Calculated properties

Compound  Symmetry  Case  Theory  Volume [Å³ per atom]  experiment
La4O4TeS  Cmmm, No. 65  -  r²SCAN+rVV10  21  -
bismuthinite (bismuth(III) sulfide)  -  -  r²SCAN+D3(BJ)  25  volume = 24.91 Å³/atom (diffraction)
BeZnAt4  C2, No. 5  -  r²SCAN+D3(BJ)  39  -
A15 Ti3Ir  Pm-3n  -  DFT (LDA)  15  volume = 15.71 Å³/atom (diffraction)
Ru2Si  Fm-3m, No. 225  -  DFT (LDA)  14  -
Hf3ZrCN3  Pm-3m, No. 221  -  DFT (LDA)  11  -
Sc6Al2NO  Fm-3m, No. 225  -  WC  17  -
ScTa2Ru3  P4/mmm, No. 123  -  OFR2  16  -
MnAl5  P-62m, No. 189  (0001) biaxial strain, ε = +0.5%  DFT-PBEsol  14  -
La2PtCu  Amm2, No. 38  -  MACE-MPA-0 (machine-learned potential)  25  -
BaCaLa2Rh  P4/mmm, No. 123  -  PET-OMAD-S (machine-learned potential)  36  -
MgCu2SiSe4  Pmn2_1, No. 31  uniaxial strain ε = -2.4% along [010]  r²SCAN+D3(BJ)-ATM  21  unstrained MgCu2SiSe4 (Pmn21): volume = 21.98 Å³/atom (293 K, diffraction)
Ba2AgCu  R3m, No. 160  (11-20) biaxial strain, ε = -1%  MACE-MPA-0 (machine-learned potential)  40  -
Zr2ZnAl  Pmmm, No. 47  -  DFT (LDA)  18  -
ordered Zn2Ga0.5Al0.5  Pmmm, No. 47  -  PET-OMat-S (machine-learned potential)  16  -
ordered Cs0.5Rb0.5BrF  I4mm, No. 107  -  DFT (LDA)  27  -
ordered K0.5Na0.5TaO3  Fm-3m, No. 225  -  DFT (LDA)  12  -
B3 beryllium telluride  -  (111) biaxial strain, ε = +1.5%  GFN1-xTB (tight binding)  22  -
Sb2Ge2O7  C2/m, No. 12  pressurized to 12 GPa  r²SCAN+SOC  11  -
CaZrN2  R-3m, No. 166  pressurized to 1.5 GPa  DFT-r2SCAN  13  -
BeHg3S2Se2  Fmm2, No. 42  (001) biaxial strain, ε = -2%  DFT-PBEsol  23  -
ordered Pb2CdSe0.5Te2.5  P3m1, No. 156  -  DFT-PBEsol  30  -
ordered Mg0.75Hg0.25Te  P-43m, No. 215  pressurized to 2 GPa  DFT-PBEsol  32  -
ordered HgS0.5Se0.5  P6_3mc, No. 186  -  DFT-PBEsol  27  -